First-principles data

AuH4BiO4 in P2/m | DFT-HSE06 | computed band-gap energy: 3.25 eV
Pt in Fm-3m | MS2 | average volume per atom: 14.9 A^3/atom [measured: volume 15.09 Å³/atom (diffraction)]
Sr3CaSe4 in Cmmm | DFT-r2SCAN | computed band-gap energy: 2.63 eV
Hf2ZrGe2O10 in R3m | PET-OMat-S (machine-learned potential) (remark: without LO-TO splitting) | maximum zone-center phonon frequency (no LO-TO splitting): 578 cm^-1
NiCoO2 in P2/m, +2.4% biaxial strain parallel to (001) | SevenNet-l3i5 (machine-learned potential) (remark: doubtful: it relaxed to a cell whose proportions differ from the given one's by over 8%) | strain energy: 7.844 meV/atom | mean in-plane normal stress in the tension-positive convention: 5.005 GPa
ordered Sn0.25Si0.75C in Pmm2 | GFN1-xTB (tight binding) | bulk modulus B: 193 GPa
ordered AlAs0.5Sb0.5 in P4/mmm | DFT-r2SCAN (remark: doubtful) | ⟨vF⟩: 6.109 10⁵ m/s
Cu2InGaO4 in P2/m | MACE-MPA-0 (machine-learned potential) (remark: without LO-TO splitting) | maximum zone-center phonon frequency (no LO-TO splitting): 626 cm^-1
LaAlSc2O6 in R32 | MACE-MPA-0 (machine-learned potential) | elastic stiffness coefficient c44: 37.99 GPa | Poisson's ratio (Voigt–Reuss–Hill average): 0.332 | longitudinal wave velocity of the polycrystalline aggregate: 6.673 km/s | speed of sound (shear waves, polycrystal): 3.349 km/s | θD^el: 479.0 K
rhombohedral Sb in R-3m, +1% uniaxial deformation along [11-20] | PET-MAD-S 1.6 (machine-learned potential) | average volume per atom: 31.8 A^3/atom [measured: unstrained Sb (R-3m): volume 30.14 Å³/atom (diffraction)]
WVCN in R3m, +2% uniaxial deformation along [0001] | DFT-r2SCAN | mean ε_trans: -0.448 %
Al12As9SbP2 in Pm, +2.4% biaxial strain in the (010) plane | HSEsol | computed band-gap energy: 1.71 eV
Cs3YbF6 in Fm-3m | SevenNet-0 (machine-learned potential) (remark: doubtful: the cell is unstable against strain in DFT) | longitudinal wave velocity of the polycrystalline aggregate: 2.809 km/s | speed of sound (shear waves, polycrystal): 1.351 km/s | θD^el: 155.9 K
wurtzite AlSb, +2.4% biaxial strain parallel to (0001) | GW (G₀W₀@PBE) | computed band-gap energy: 1.01 eV [measured: unstrained AlSb (phase not stated): band gap 1.6 eV (indirect, approximate absorption edge, optical absorption)]
Th2SbN2 in I4/mmm, -3% (001) biaxial strain, out-of-plane dimension fixed | CHGNet 0.3.0 (machine-learned potential) (remark: without LO-TO splitting) | maximum zone-center phonon frequency (no LO-TO splitting): 394 cm^-1
MnFeBr4, sheet, +1% uniaxial strain in its plane, at right angles to a shortest lattice vector | DFT (LDA) (remark: doubtful: it includes the strain energy of another functional's geometry) | strain energy: 2.133 meV/atom
B2 PtTi | DFT-r2SCAN (remark: without LO-TO splitting) | maximum zone-center phonon frequency (no LO-TO splitting): 143 cm^-1
YGa3O6 in R3 | DFT-r2SCAN | heat of formation: -2.46 eV per atom
MgZn2O3 in C2/m, -1.5% biaxial strain in the (001) plane | rigid-ion Morse (force field) | strain energy: 5.071 meV/atom | mean in-plane normal stress in the tension-positive convention: -6.044 GPa
Hf2NbZrSi4 in Pmmm | DFT-PBEsol | average volume per atom: 16.7 A^3/atom
HfPbLi2Se4 in Pmm2 | GW (G₀W₀@PBE) | computed band-gap energy: 1.07 eV
LaCu2Si in R-3m | PET-OMat-S (machine-learned potential) (remark: without LO-TO splitting) | maximum zone-center phonon frequency (no LO-TO splitting): 308 cm^-1
rhombohedral Al4C3, +2% uniaxial deformation along [0001] | DFT-PBEsol | computed band-gap energy: 1.20 eV [measured: unstrained Al4C3 (R-3m): band gap 2.3 eV (single crystal, optical absorption)]
ordered GeSe0.25S0.75 in Pm | rev-vdW-DF2 | average electron effective mass: 0.27 m_0
Mg6N2PSb in P4/mmm, -2.4% uniaxial deformation along [110] | DFT-PBEsol | unit cell dimension a: 4.201 Å | lattice parameter c: 8.551 Å | calculated density: 3.595 g/cc | average nearest-neighbor distance: 2.270 Å | minimum first-shell coordination distance d_min of Sb: 2.930 Å | maximum first-shell Sb–neighbour separation r_max: 3.067 Å
Ta3TiC4 in C2/m | DFT-PBE | heat of formation: -0.75 eV per atom
ordered Mg0.5Zn0.5O in R-3m, -1% uniaxial deformation along [0001] | GW (G₀W₀@PBE) | computed band-gap energy: 4.60 eV [measured: Mg0.5Zn0.5O (alloy): band gap 4.5 eV (film, metastable solid solution)]
Li2H2SeO5 in P21 | DFT-PBEsol | minimum first-shell coordination distance d_min of H: 0.992 Å | maximum first-shell H–neighbour separation r_max: 0.995 Å
ordered Mg0.25Cd0.5Hg0.25Se in Pmm2, +3% uniaxial deformation along [010] | GLLB-SC | average electron effective mass: 0.11 m_0
4H-SiC, +2% uniaxial deformation along [0001] | DFT-HSE06 | computed band-gap energy: 3.05 eV [measured: unstrained SiC (4H, P63mc): band gap 3.2 eV (298 K)]
Ni4Pt3Fe5 in Pm, +1.2% biaxial strain parallel to (001) | DFT-PBEsol | unit cell dimension a: 5.210 Å | unit-cell parameter b: 3.673 Å | lattice parameter c: 8.084 Å | calculated density: 12.40 g/cc | average nearest-neighbor distance: 2.537 Å | minimum first-shell coordination distance d_min of Fe: 2.489 Å
SbAl5PAs5 in Cm | r2SCAN+D4 (remark: doubtful) | directional harmonic mean hole mass ⟨1/mh*⟩⁻¹: 0.672 m_0